First-principles data

shandite-type Sn2Ni3S2 (space group R-3m) was studied in r²SCAN, where its computed band gap Eg equals 0.00 eV. Experimentally, it has a band gap of 0 eV (metallic, no gap).
magnesium tetraboride (MgB4) (space group Pnma) was studied in AMSET without the carriers' screening of phonons (r2SCAN's bands fitted to HSE06's, with spin-orbit coupling), where its relative contribution of polar optical phonons to hole scattering in the pure crystal at 900 K equals 99 %, its AMSET peak σS² along the most favorable axis divided by σS² along the least favorable axis at equal p-type doping and 900 K equals 2.5, its peak thermoelectric power factor (PF) for holes along the most favorable axis calculated with AMSET at 900 K equals 13.6 μW/(cm K²), its σ (p = 10¹⁹ cm⁻³, 900 K, AMSET) equals 57 S/cm and its AMSET carrier mobility at a p-type doping level of 10¹⁹ cm⁻³ and T = 900 K equals 35 cm²/(V s).
Within r2SCAN+rVV10, In5P3S3 (space group Pmm2) is found to have a maximum directional lattice thermal conductivity at 300 K from the Boltzmann transport equation with r2SCAN of 8.42 W/(m·K).
Within Boltzmann equation in PET-MAD, on a structure that the potential relaxed and DFT didn't, Al2GaP3 (space group Cc) (temperature: 300) is found to have a mean LTC at 300 K (phonon Boltzmann equation, machine-learned force field) of 34.23 W/(m·K), a maximum directional lattice thermal conductivity κ_lat at T = 300 K (BTE with MLIP force constants) of 38.17 W/(m·K), a lowest directional lattice thermal conductivity at 300 K from the Boltzmann transport equation with a machine-learning interatomic potential of 28.96 W/(m·K), a lattice thermal conductivity anisotropy ratio κ_max/κ_min at 300 K (BTE, machine-learned potential) of 1.32, an average lattice thermal conductivity without isotope scattering at 300 K from the Boltzmann transport equation with a machine-learned interatomic potential of 34.98 W/(m·K) and an average phonon linewidth as a percentage of frequency at 300 K from a BTE calculation with a machine learning potential (MLP) of 0.43 %.